Calculated properties

Eu6CrSi2S14 (P3) was studied in DFT (r2SCAN), where its volume equals 22.2 A^3/atom. Within DFT (r2SCAN), intermetallic YMgCu4 (F-43m) is found to have a volume of 15.3 A^3/atom. Within DFT (r2SCAN), intermetallic Ag3Zn2Ga4 (P3m1) is found to have a volume of 16.9 A^3/atom. ordered Ba3PtBr1.5Cl0.5 (C2/m) was studied in r2SCAN+rVV10, where its volume equals 35.6 A^3/atom. Within DFT (r2SCAN), EuOsO4 (europium osmium oxide) (P-1) is found to have a volume of 12.7 A^3/atom. Y3SeS2 (P-3m1) was studied in DFT (r2SCAN), where its volume equals 22.0 A^3/atom. Within DFT (r2SCAN), Nb14AlSn (P4/mmm) is found to have a volume of 18.1 A^3/atom. C12H10Cu3I3N6 (P-1) was studied in r2SCAN+rVV10, where its volume equals 12.9 A^3/atom. Rb2Sm2ZrSe6 (rubidium samarium zirconium selenide) (C2/m) was studied in r2SCAN+rVV10, where its volume equals 32.1 A^3/atom. LiScSi2O6 (P21/c) was studied in DFT (r2SCAN), where its volume equals 11.0 A^3/atom. In experiments on LiScSi2O6 (C2/c), the volume is 11.02 Å³/atom (diffraction). intermetallic CaNi6Ga4 (P-6m2) was studied in DFT (r2SCAN), where its volume equals 13.6 A^3/atom. K4P2S6·4H2O (P2_1/c) was studied in DFT (r2SCAN), where its volume equals 16.9 A^3/atom. intermetallic TiNiZn (P-62m) was studied in DFT (r2SCAN), where its volume equals 13.4 A^3/atom. Rb3CmV2O8 (P-3m1) was studied in DFT (r2SCAN), where its volume equals 18.0 A^3/atom. Within DFT (r2SCAN), intermetallic Sc12Ni6Au (Im-3) is found to have a volume of 18.8 A^3/atom. NaCm2F8 (C2/m) was studied in DFT (r2SCAN), where its volume equals 13.8 A^3/atom.